Simulation summary

- ordered CuIn₀.₅Al₀.₅S₂ (I4̄2m), under uniaxial strain of -4.5% in the [001] direction: HISS calculated energy gap 2.4 eV
- BaSrCdP2 (Cmc21), on the lattice of BaSrZnP2: GLLB-SC calculated energy gap 2.0 eV
- orthorhombic perovskite yttrium indium oxide: HISS+SOC calculated energy gap 5.3 eV [observed: YInO3 (P63cm): band gap = 3.8 eV (powder, diffuse reflectance edge)]
- GeS2 (P3121), -0.75% biaxial strain in the (0001) plane: HISS calculated energy gap 3.6 eV [observed: unstrained GeS2 (amorphous, glass): optical gap = 3.2 eV (approximate)]
- Mg₃VRh₄ (P4/mmm): HISS calculated energy gap 0.0 eV
- AgF₃ (silver trifluoride) (R3̄c), lattice parameters set to CuF₃ values: SCAN calculated energy gap 0.0 eV
- PdGeTe (Pmn2₁): r2SCAN+SOC calculated energy gap 0.0 eV
- Zr₃Mn₃Co₃Si₂Ge (Imm2): HSE calculated energy gap 1.4 eV
- 2H-tungsten diselenide (P6₃/mmc), [11̄00], [112̄0] shear strain component = +2.25%: DD-RSH-CAM+SOC calculated energy gap 1.4 eV [observed: unstrained WSe2 (layer-type, P63/mmc): band gap = 1.2 eV]
- CsI₂Cl (R3̄m): r2SCAN0 calculated energy gap 3.1 eV
- Sc₂O (P6₃mc): TASK calculated energy gap 0.0 eV
- ordered Ga₀.₇₅Al₀.₂₅N (R3m): revPBE0 calculated energy gap 4.2 eV [observed: Ga0.75Al0.25N (alloy): optical gap = 4.2 eV (film, nanostructure, 10 K, approximate absorption edge, waveguide layer in GaN quantum dot heterostructure, photoluminescence excitation)]
- Sr₄SbPBr₂ (I4̄m2), under an applied pressure of 1 GPa: DD-PBE0 calculated energy gap 1.9 eV
- MoPt₅ (P6̄2m): OFR2 calculated energy gap 0.0 eV
- stannite Cu₂ZnSiTe₄, uniaxial strain ∥ [110]: +1.5%, transverse dimensions constant: HSE calculated energy gap 1.0 eV [observed: unstrained Cu2ZnSiTe4 (stannite, I-42m): band gap = 1.47 eV (300 K, direct)]
- ZrWGe₂Si₂ (P4mm): MS-PBEl calculated energy gap 0.0 eV